DFT results

According to HSE06@PBE, a two-dimensional (2D) nanosheet of WS2 (tungsten(IV) sulfide) (in-plane εxx = εyy = +0.8%) has a calculated band-gap energy of 2.1 eV.
At the DFT-HSE06 level, a two-dimensional (2D) nanosheet of PbO (plumbous oxide) shows a calculated band-gap energy of 3.5 eV.
At the PBE+D3 level, delta-gallium monoselenide in P6_3mc shows a calculated band-gap energy of 0.8 eV. Experiment gives GaSe (P63mc) a band gap of 2.3 eV (film, 3 layers, 77 K, scanning tunnelling spectroscopy).
According to r2SCAN+rVV10, Rb2Mg2SbBi in P4mm (under uniaxial strain of +2% in the [001] direction, other dimensions fixed) has a calculated band-gap energy of 1.0 eV.
According to DFT-PBEsol, Zr2TaCo2Si3 in Cmc2_1 (ε_biax = +1.6% in the (001) plane) has a calculated band-gap energy of 0.0 eV.
According to rev-vdW-DF2, hcp elemental magnesium has a calculated band-gap energy of 0.0 eV. In the lab, it shows a band gap of 0 eV (hex, a metal, no gap).
At the DFT-PBEsol level, InGa6AlN8 in Cm (-1.5% uniaxial strain along [100]) shows a calculated band-gap energy of 1.6 eV.
According to HSE06@PBE, SnGeSi2O8 in C2/m has a calculated band-gap energy of 4.5 eV.
According to DFT-r2SCAN, Ti2WGe6 in C222 has a calculated band-gap energy of 0.0 eV.
According to PW91, Nb3O7F in Cmmm has a calculated band-gap energy of 1.5 eV. Experimentally, it has a band gap of 3.39 eV (powder, UV-Vis diffuse reflectance).
At the DFT (LDA) level, FeNiB2 in Pmn2_1 (ε_biax = -2% in the (001) plane) shows a calculated band-gap energy of 0.0 eV.
At the DFT-HSE06 level, SnSi3 in P-4m2 (+2% equibiaxial strain in (110), other strain components zero) shows a calculated band-gap energy of 0.7 eV.
According to B3LYP, MgZnW2O8 in P2 (under an applied pressure of 8 GPa) has a calculated band-gap energy of 4.7 eV.
At the DFT-PBE level, Co2SbAsS2 in P2_1 (ε_biax = -0.8% in the (001) plane) shows a calculated band-gap energy of 0.5 eV.
According to WC, BaCdSn2O6 in R3 has a calculated band-gap energy of 1.2 eV.
At the DFT-PBEsol level, PbF2 (plumbous fluoride) in P4_12_12 (cell parameters taken from SnF2) shows a calculated band-gap energy of 4.1 eV. Measurements on unstrained PbF2 (phase not stated) find a band gap of 5.8 eV (300 K).